Simulation summary

We ran PET-MAD-S 1.6 (machine-learned potential) on In₅Ga₂P₅As₂ in R3m ((0001)-plane biaxial strain: +1.5%) (remark: without LO-TO splitting) and found that its highest phonon wavenumber at q = 0 (without LO–TO splitting) is 356 cm^-1. When Cd₂SnPbPAs₃ in P1 is calculated with PET-OMAD-S (machine-learned potential) (remark: without LO-TO splitting), the highest phonon wavenumber at q = 0 (without LO–TO splitting) is 306 cm^-1. We ran r²SCAN on Ge₃As₄ in P-43m (remark: without LO-TO splitting) and found that its highest phonon wavenumber at q = 0 (without LO–TO splitting) is 279 cm^-1. We ran r²SCAN on LaYTl2S4 in P2/m (remark: without LO-TO splitting) and found that its highest phonon wavenumber at q = 0 (without LO–TO splitting) is 265 cm^-1. We ran GFN1-xTB (tight binding) on InN in F-43m (remark: without LO-TO splitting) and found that its highest phonon wavenumber at q = 0 (without LO–TO splitting) is 425 cm^-1. Experiment gives InN (F-43m) a highest zone-centre phonon of 457 cm⁻¹ (film, Raman scattering). We ran r²SCAN on Mg₂Cd₂HgSeTe₄ in Cm ((010)-plane biaxial strain: -2%) (remark: without LO-TO splitting) and found that its highest phonon wavenumber at q = 0 (without LO–TO splitting) is 290 cm^-1. We ran PBEsol on Cs2Cu2Cl2IBr in Amm2 (remark: without LO-TO splitting) and found that its highest phonon wavenumber at q = 0 (without LO–TO splitting) is 253 cm^-1. We ran PBEsol on HfTiNbZn in P4mm (remark: without LO-TO splitting) and found that its highest phonon wavenumber at q = 0 (without LO–TO splitting) is 248 cm^-1. When orthorhombic Ag₃Sn (-0.75% axial strain in the [010] direction) is calculated with r²SCAN (remark: without LO-TO splitting), the highest phonon wavenumber at q = 0 (without LO–TO splitting) is 152 cm^-1. When SbTe in I4/mmm is calculated with PBEsol (remark: without LO-TO splitting), the highest phonon wavenumber at q = 0 (without LO–TO splitting) is 135 cm^-1. When Rh₂GaGe in Fm-3m (same cell size and shape as Co₂GaGe) is calculated with PET-OMat-S (machine-learned potential) (remark: without LO-TO splitting), the highest phonon wavenumber at q = 0 (without LO–TO splitting) is 257 cm^-1. When CoPt₂Al₄ in R-3m ((0001) biaxial strain, ε∥ = +2.4%, ε⊥ = 0) is calculated with PBEsol (remark: without LO-TO splitting), the highest phonon wavenumber at q = 0 (without LO–TO splitting) is 329 cm^-1. When AuCuAl2Se4 in I-4 (+3.38% shear strain between [100] and [001]) is calculated with r²SCAN (remark: without LO-TO splitting), the highest phonon wavenumber at q = 0 (without LO–TO splitting) is 367 cm^-1. We ran PBEsol on K₂AgPO₄ in I-42m (remark: without LO-TO splitting) and found that its highest phonon wavenumber at q = 0 (without LO–TO splitting) is 953 cm^-1. We ran PET-OMat-S+D3(BJ) (machine-learned potential) on ScInAl2N4 in C2/m (remark: without LO-TO splitting) and found that its highest phonon wavenumber at q = 0 (without LO–TO splitting) is 652 cm^-1. We ran r²SCAN on InAlO₃ in R3m (remark: without LO-TO splitting) and found that its highest phonon wavenumber at q = 0 (without LO–TO splitting) is 671 cm^-1. We ran r²SCAN+D3(BJ) on CoZnI₃Br in P1 (remark: without LO-TO splitting) and found that its highest phonon wavenumber at q = 0 (without LO–TO splitting) is 242 cm^-1. We ran PET-MAD-S 1.6+D3(BJ) (machine-learned potential) on Na₂LiSb in P6₃/mmc (remark: without LO-TO splitting) and found that its highest phonon wavenumber at q = 0 (without LO–TO splitting) is 320 cm^-1. When La₆As₂Se₃S in C2 is calculated with PET-OMat-S (machine-learned potential) (remark: without LO-TO splitting), the highest phonon wavenumber at q = 0 (without LO–TO splitting) is 217 cm^-1. When Y₂SnS₄ in C2/m is calculated with MACE-MPA-0 (machine-learned potential) (remark: without LO-TO splitting), the highest phonon wavenumber at q = 0 (without LO–TO splitting) is 287 cm^-1. When BaCaNb₂O₆ in Fm-3m (pressure: 7.5 GPa) is calculated with HSE06 (remark: without LO-TO splitting), the highest phonon wavenumber at q = 0 (without LO–TO splitting) is 803 cm^-1. We ran r²SCAN on Mg₂YBiO₆ in R3 (remark: without LO-TO splitting) and found that its highest phonon wavenumber at q = 0 (without LO–TO splitting) is 622 cm^-1. When AgCu₂SbTe₄ in I-42m (pressure: 2 GPa) is calculated with r²SCAN (remark: without LO-TO splitting), the highest phonon wavenumber at q = 0 (without LO–TO splitting) is 185 cm^-1. We ran r²SCAN on Hg₂Zn₂S₃Se in P3m1 (remark: without LO-TO splitting) and found that its highest phonon wavenumber at q = 0 (without LO–TO splitting) is 332 cm^-1.